PBE run on La3AgSiS7 (space group P63, hexagonal), biaxially strained by -1.5% in the (0001) plane finished: theoretical E_gap = 1.97 eV
GFN1-xTB (tight binding) run on GeSi5 (space group P3m1), +2% biaxial strain in the (0001) plane finished: hole conductivity effective mass (directional harmonic mean) = 0.346 m0, E(ε) − E(0) = 9.437 meV/atom, avg. in-plane stress (+ = tension) = 3.234 GPa
PBEsol run on intermetallic ZnGa2 (space group Fm-3m, cubic) finished: density = 6.370 g/cc, average nearest-neighbor distance ⟨d_NN⟩ = 2.588 Å, lattice parameter a = 5.978 Å, average of the 8 shortest interatomic distances from the Zn site = 2.588 Å
PBE run on yttrium titanium oxide YTiO3 (space group R-3c, rhombohedral) finished: electronic density of states near the Fermi level (within about 0.2 eV) = 0.338 states/eV per atom, electron spin polarization in an energy window around E_F = 86.17 %, largest single-site spin moment (m_max) = 0.963 μ_B [experimental value: YTiO3 (Pnma): ordered moment 0.753 μB (for Ti, the component along the 7.6 Å axis, at 2 K, by neutron diffraction, on a powder)]
LDA run on ZrSi3O8 (space group P3m1, trigonal) finished: volume = 19.5 A^3/atom
r²SCAN run on hexagonal close-packed Ir, biaxially strained by -2% in the (0001) plane finished: lattice parameter a = 2.681 Å, c = 4.509 Å, density = 22.75 g/cc, average nearest-neighbor distance ⟨d_NN⟩ = 2.681 Å, d_min(Ir–first shell) = 2.681 Å, longest Ir–X distance (X = first-shell neighbor) = 2.735 Å [experimental value: unstrained Ir (fcc, Fm-3m): density 22420 kg/m³ (290 K)]
optB88-vdW run on intermetallic AuTl3 (space group Pm-3n, cubic) (remark: doubtful) finished: electronic density of states near the Fermi level (within about 0.2 eV) = 0.393 states/eV per atom
LDA run on Zn3S2Te (space group P3m1) (remark: without LO-TO splitting) finished: ω_max(Γ) = 361 cm^-1
GFN1-xTB (tight binding) run on W2MoS3Se3 (space group Cm), -0.8% biaxial strain in the (001) plane finished: volume = 17.7 A^3/atom
GLLB-SC run on strontium aluminum titanium oxide SrAl2TiO6 (space group R32, rhombohedral), at 12 GPa finished: theoretical E_gap = 3.52 eV
r²SCAN run on intermetallic YScPb (space group I4/mmm, tetragonal), biaxially strained by -2.25% in the (001) plane finished: theoretical E_gap = 0.00 eV
PET-OMAD-S (machine-learned potential) run on hexagonal La2O3 (space group P-3m1, trigonal) (remark: doubtful: it relaxed to a cell whose proportions differ from the given one's by over 8%) finished: volume = 15.8 A^3/atom [experimental value: La2O3 (Ia-3): volume 18.62 Å³/atom (diffraction)]
RPBE run on iron ruthenium phosphide FeRuP (space group Amm2, orthorhombic), in the unit cell of FeCoP finished: theoretical E_gap = 0.00 eV
PET-MAD-S 1.6 (machine-learned potential) run on Hg2Mg4Se3Te3 (space group P3m1, trigonal) finished: elastic modulus C44 = 12.07 GPa, Poisson's ratio (Voigt–Reuss–Hill average) = 0.349, polycrystalline longitudinal sound velocity = 3.462 km s⁻¹, polycrystalline transverse sound velocity = 1.667 km s⁻¹, θ_D from elastic constants = 178.1 K
r²SCAN run on indium telluride InTe, nanosheet finished: VBM depth below vacuum = 5.65 eV
HSE06@PBE run on Sr2HfZrO6 (space group Fm-3m) finished: theoretical E_gap = 5.39 eV